DFT results

As measured, In2Ge2O7 (C2/m) has a band gap of 4.43 eV. With PBE+D3(BJ), we obtain for cubic In₂Ge₂O₇ a calculated smallest direct gap of 1.410 eV.

With PBE0@PBE, we obtain for AlTaO₄ [Cmmm] a calculated smallest direct gap of 4.455 eV.

With HSE06@PBE, we obtain for In₂GaAlO₆ [R3] (biaxially strained by +1% in the (0001) plane) a calculated smallest direct gap of 3.880 eV.

Calculations on 3C-GeC (biaxially strained by +2% in the (001) plane) with GW (G₀W₀@PBE) yield a calculated smallest direct gap of 3.747 eV.

With HSE06@PBE, we obtain for scheelite-type CaSeO₄ a calculated smallest direct gap of 5.269 eV.

With LDA, we obtain for SnGeO₄ [P2₁/c] a calculated smallest direct gap of 0.612 eV.

Measurements on unstrained BaCd2P2 (P-3m1) find a band gap of 1.46 eV (powder, photoluminescence). Calculations on BaCd₂P₂ [P3̄m1] (biaxially strained by +0.8% in the (0001) plane) with LDA yield a calculated smallest direct gap of 0.748 eV.

Calculations on Ge₄OS₃ [Pm] (-0.8% uniaxial deformation along [010]) with HSE06@PBE yield a calculated smallest direct gap of 1.949 eV.

Calculations on HfZrO4 [Pc] with WC yield a calculated smallest direct gap of 4.162 eV.

Calculations on Al₂AsSb [R3m] (uniaxial strain ∥ [112̄0]: +3%, transverse dimensions constant) with GLLB-SC yield a calculated smallest direct gap of 0.878 eV.

Calculations on KNbO₃ [P4mm] with PBEsol+D3(BJ) yield a calculated smallest direct gap of 2.430 eV.

Calculations on GeSb2Se2Te2 [Pmm2] with GGA-PBE (remark: doubtful: the gap is so narrow that the bands may be crossed or inverted) yield a calculated smallest direct gap of 0.052 eV.